Task: estimate the HSE06 result for Rh$_3$Ge$_5$ (P2$_1$/c, monoclinic).
Answer: calculated electronic band gap 0.19 eV

Q: What does HSE06+D3 give for ottemannite Sn$_2$S$_3$?
A: The calculated electronic band gap is 1.06 eV.
In the lab, it shows a band gap of 1.15 eV (powder, optical measurement).

Task: estimate the Boltzmann equation in r2SCAN+rVV10 result for GaGe$_2$Sb (I-42d, tetragonal).
Answer: relative coherence contribution to the lattice thermal conductivity at room temperature (BTE, r2SCAN) 1.00 % and mode-averaged phonon linewidth normalized by frequency at room temperature in r2SCAN with van der Waals corrections 0.6 %

Task: estimate the r²SCAN result for Tm$_3$MgRh$_4$ (R-3m, rhombohedral).
Answer: V/N 17.8 Å3/atom